Formula, Space group, Case, Functional, Remark, Result, experiment
hexagonal Ti4SiC2S, "P-6m2, No. 187", "B atom occupying a C lattice site, sublattice concentration 1/8", r2SCAN+D3(BJ), -, DOS near E_F (about ±0.4 eV) 0.336 states/eV per atom, -
orthorhombic copper germanium sulfide, "Imm2, No. 44", "Sn atom occupying a Ge lattice site, sublattice concentration 1/5", HSEsol, -, DOS near E_F (about ±0.4 eV) 0.016 states/eV per atom, -
tetragonal NiFe2W, "I-4m2, No. 119", "Ta atom occupying a W lattice site, sublattice concentration 1/8", r²SCAN, -, DOS near E_F (about ±0.4 eV) 0.683 states/eV per atom; spin polarization near the Fermi level -40.09 %; total spin moment per cell 26.64 μ_B; largest local spin magnetic moment μ_spin 2.337 μ_B, -
tetragonal GaSrBa2, "P4/mmm, No. 123", "K atom occupying a Ba lattice site, sublattice concentration 1/16", r2SCAN+SOC, doubtful: it includes the strain energy of another functional's geometry, substitutional energy 0.82 eV, -
rhombohedral Sn4Cu2Ni, "R-3m, No. 166", "(10-11)-oriented surface, 10.8 Å thick", r²SCAN, -, DOS near E_F (about ±0.2 eV) 0.385 states/eV per atom, -
monoclinic ordered TaTi3Si2.5Ge1.5, "Pm, No. 6", "Mo atom occupying a Ta lattice site (next to 3 Ge, 5 Si, 2 Ta and 2 Ti), sublattice concentration 1/4", PET-MAD-S 1.6 (machine-learned potential), -, substitutional energy 0.38 eV, -
tetragonal Zr2Hf3CN4, "I4mm, No. 107", -, PBEsol, -, calculated band gap 0.00 eV, -
orthorhombic ordered GeS0.5Se0.5, "Pmc2_1, No. 26", "2D form, 1-layer-thick film", HSE06@PBE, -, calculated band gap 1.77 eV, "bulk GeS0.5Se0.5 (alloy, Pnma): band gap = 1.38 eV (polarised absorption and photoreflectance)"
K4In4As3P, P1, -, r2SCAN+D3(BJ), doubtful, conduction-band effective mass 0.21 m₀, -
SrMnF6, R-3m, -, RS-DDH, -, total magnetic moment per atom 0.38 μB/atom, -
tetragonal RuYPO, "P4/nmm, No. 129", "neutral Ru antisite on the Y site, relative to the pure elements, supercell of 32 atoms", r²SCAN, -, E_f 9.38 eV, -
monoclinic GaAlIn4P4Sb2, "Cm, No. 8", -, PBEsol, doubtful: it relaxed to a cell whose proportions differ from the given one's by over 8%, directionally averaged hole effective mass (harmonic mean) 0.095 m₀; ΔE_mix vs. Imm2 In2AlP2Sb and Imm2 In2GaP2Sb 0.290 meV per atom, -